{"formula": "monoclinic LaTaO4", "sg": "P21/c", "experimental value": "volume 13.63 Å³/atom (diffraction)", "xc": "MACE-MPA-0 (machine-learned potential)", "volume [Å³/atom]": 14.0}
{"formula": "LiCdInTe2Se", "sg": "P1", "case": "P1 order with 50% unlike pairs", "xc": "DFT-r2SCAN", "volume [Å³/atom]": 31.6}
{"formula": "Mn2Ag2AsS6", "sg": "C2/c", "xc": "DFT-r2SCAN", "remark": "doubtful", "volume [Å³/atom]": 20.0}
{"formula": "C10H12N4O5Te", "sg": "P1", "xc": "r²SCAN+D3(BJ)", "volume [Å³/atom]": 9.5}
{"formula": "NaLiBeGeSe4", "sg": "I-4", "case": "uniaxially strained by +1% along [001]", "xc": "DFT (LDA)", "volume [Å³/atom]": 21.9}
{"formula": "intermetallic Zr3Ti2VPd2", "sg": "C2", "xc": "DFT-PBEsol", "volume [Å³/atom]": 17.3}
{"formula": "intermetallic Ni2CuIn", "sg": "P4/mmm", "xc": "SCAN+rVV10", "volume [Å³/atom]": 12.6}
{"formula": "intermetallic PdNi2", "sg": "P-3m1", "xc": "EAM (force field)", "volume [Å³/atom]": 12.5}
{"formula": "ordered Hf0.2Zr0.8Zn", "sg": "P4/mmm", "xc": "DFT-PBEsol", "volume [Å³/atom]": 17.7}
{"formula": "scandium aluminum gallium nitride ScAl2Ga2N5", "sg": "I-4m2", "xc": "DFT-r2SCAN", "volume [Å³/atom]": 11.6}
{"formula": "AlNbCN", "sg": "C2/m", "xc": "DFT-PBEsol", "volume [Å³/atom]": 10.0}
{"formula": "manganese selenide MnSe2", "sg": "P-3m1", "experimental value": "MnSe2 (Pa-3): volume 22.02 Å³/atom (diffraction)", "xc": "DFT (LDA)", "volume [Å³/atom]": 17.8}
{"formula": "ordered Cd0.75Zn0.25Se", "sg": "R3m", "xc": "DFT-PBEsol", "volume [Å³/atom]": 26.6}
{"formula": "intermetallic TiFeAl", "sg": "I4mm", "xc": "SevenNet-l3i5 (machine-learned potential)", "remark": "doubtful: it relaxed to a cell whose proportions differ from the given one's by over 8%", "volume [Å³/atom]": 13.3}
{"formula": "barium nitride Ba3N2", "sg": "C2/m", "xc": "DFT-r2SCAN", "volume [Å³/atom]": 28.8}
{"formula": "barium tin oxide Ba6SnO8", "sg": "Fm-3m", "case": "+1.5% (001) biaxial strain", "xc": "PET-MAD-S 1.6 (machine-learned potential)", "volume [Å³/atom]": 21.2}
{"formula": "tantalum telluride TaTe2", "sg": "R-3m", "experimental value": "TaTe2 (C2/m): volume 26.32 Å³/atom (diffraction)", "xc": "HSE06+D3(BJ)", "volume [Å³/atom]": 24.5}
{"formula": "purple plague (AuAl2)", "sg": "Fm-3m", "case": "-2% (111) biaxial strain", "experimental value": "unstrained AuAl2 (Fm-3m): volume 18.00 Å³/atom (diffraction)", "xc": "BEEF-vdW", "volume [Å³/atom]": 18.4}
{"formula": "intermetallic TaCu5", "sg": "C2/m", "xc": "DFT-PBEsol", "volume [Å³/atom]": 12.5}
{"formula": "CoIrPt4", "sg": "Cmmm", "xc": "MACE-MPA-0 (machine-learned potential)", "volume [Å³/atom]": 14.8}
{"formula": "1T-TiS2", "sg": "P-3m1", "experimental value": "volume 18.96 Å³/atom (diffraction)", "xc": "GFN1-xTB (tight binding)", "remark": "doubtful: it relaxed to a cell whose proportions differ from the given one's by over 8%", "volume [Å³/atom]": 17.3}
{"formula": "magnesium hafnium nitride MgHf4N5", "sg": "I4/m", "case": "uniaxially strained by -0.75% along [001]", "xc": "DFT-r2SCAN", "volume [Å³/atom]": 11.2}
{"formula": "intermetallic Ca4ZnCu5In2", "sg": "Amm2", "xc": "PET-OMAD-S (machine-learned potential)", "volume [Å³/atom]": 19.0}
{"formula": "intermetallic TaPt7", "sg": "Fm-3m", "xc": "PET-MAD-S 1.6 (machine-learned potential)", "volume [Å³/atom]": 15.5}